Formula & Symmetry & Case & Theory & Remark & Result & observed \\
\hline
Mn2CoAuSb2 & P-4m2, tetragonal & - & LDA & - & density of states N(E) averaged over approximately EF ± 0.2 eV 0.283 states/eV per atom; spin polarization ratio near the Fermi energy 95.70 %; maximum site-projected spin moment 3.480 μ_B & - \\
BaSrSbI & R3m & - & RPA@r2SCAN & - & formation energy -1.65 eV atom⁻¹ & - \\
Ti5Hf & Amm2, orthorhombic & - & PBEsol & - & formation energy 0.02 eV atom⁻¹ & - \\
Ba4YBiO8 & Cmmm, orthorhombic & - & LDA & - & volume 17.1 Å³ per atom & - \\
Ca3Au2Zn2Sb4 & P-3m1, trigonal & - & PBEsol & - & formation energy -0.64 eV atom⁻¹ & - \\
AlB2-type MnB2 & - & +1.12% shear deformation between [1-100] and [0001] & PBEsol & - & density of states N(E) averaged over approximately EF ± 0.4 eV 0.271 states/eV per atom; strain energy 0.446 meV atom⁻¹; shear stress 1.720 GPa & - \\
ZnSnSeTe & P3m1, trigonal & - & rVV10 & - & elastic tensor component C44 6.93 GPa; Poisson's ratio (Voigt–Reuss–Hill average) 0.324 & - \\
ScRhAuSn & I-4m2 & - & PET-OMat-S (machine-learned potential) & - & elastic tensor component C11 151.1 GPa; elastic tensor component C12 87.31 GPa; elastic tensor component C13 119.3 GPa; elastic tensor component C33 132.5 GPa; elastic tensor component C44 44.15 GPa & - \\
TiMnPdCd & Pmmm, orthorhombic & (010) plane strained biaxially by +1.5% & r2SCAN+SOC & doubtful & density of states N(E) averaged over approximately EF ± 0.2 eV 0.684 states/eV per atom; maximum site-projected spin moment 3.404 μ_B; magnitude of the largest atomic orbital magnetic moment 0.019 μ_B & - \\
MgLi2SiTe4 & I-42m, tetragonal & - & r2SCAN & - & median energy of optical transitions 5.415 eV & - \\
C10H10Cl2HgN6O2 & P-1, triclinic & at 1 GPa & PET-OMAD-S+D3(BJ) (machine-learned potential) & - & volume 9.8 Å³ per atom & C10H10Cl2HgN6O2 (P-1) at ambient pressure: volume 11.54 Å³/atom (298 K, diffraction) \\
RbVBr3 & P63/mmc & +0.75% uniaxial strain along [1-100] & r2SCAN & - & lattice parameter a 7.492 Å; c-axis length 6.446 Å; mass density 4.006 g/cm³; mean distance to the closest neighbouring atom 2.860 Å; shortest center-to-vertex distance in the V coordination polyhedron 2.644 Å; first-shell V bond distance (max.) 2.647 Å & unstrained RbVBr3 (P63/mmc): a = 7.408, c = 6.28 Å (diffraction) \\